Computed values

compound	space group	case	observed	method	remark	result
Na₂S (sodium sulphide)	P6₃/mmc	at 2 gigapascals	-	WC	-	theoretical E_g^dir 1.802 eV
Al₃Cu₂Co	Fmm2	at 10 gigapascals	-	CHGNet 0.3.0 (machine-learned potential)	doubtful: it relaxed to a cell whose proportions differ from the given one's by over 8%	volume 12.7 A^3/atom
ilmenite sodium bismuthate(V)	R-3	+1.8% shear deformation between [11-20] and [1-100]	-	PBE+D3	doubtful	m_h* (harmonic average over directions) 7.335 m_e
NaLi5P2	P3m1	-	-	AM05	-	CBM effective mass 0.35 m_e
D0a Ni₃Mo	-	-	a = 4.228, b = 5.064, c = 4.448 Å (diffraction, on the paper's own axes)	GGA-PBEsol	-	lattice parameter along the a axis 4.179 Å; unit-cell parameter b 4.964 Å; unit-cell parameter c 4.405 Å; density ρ 9.886 g/cc; average nearest-neighbor distance 2.475 Å; shortest center-to-vertex distance in the Ni coordination polyhedron 2.468 Å
PbSi₆C	P1	-	-	vdW-DF-cx	-	theoretical band gap 0.00 eV
ordered CdSe₀.₂₅S₀.₇₅	P-43m	-	-	r2SCAN+rVV10	-	volume 25.9 A^3/atom
SrMg2As2	P-3m1	-	-	rSCAN	-	theoretical band gap 1.68 eV
NiCoFeSi₆	Imm2	-	-	SevenNet-l3i5 (machine-learned potential)	without LO-TO splitting	highest Γ-point phonon frequency 401 1/cm
GaCaLi₃Te₄	P-43m	-	-	GGA-PBEsol	doubtful	m_h* (harmonic average over directions) 0.787 m_e
Sn3S5Se	P3m1	-1% uniaxial strain along [11-20]	-	PBE+D3(BJ)	-	volume 22.9 A^3/atom
GaSc₂N₃	P-3m1	ε_biax = -2.25% in the (0001) plane	-	MACE-MPA-0 (machine-learned potential)	-	energy difference ΔE with respect to the unstrained lattice 17.51 meV atom⁻¹; average in-plane stress (tensile positive) -11.96 GPa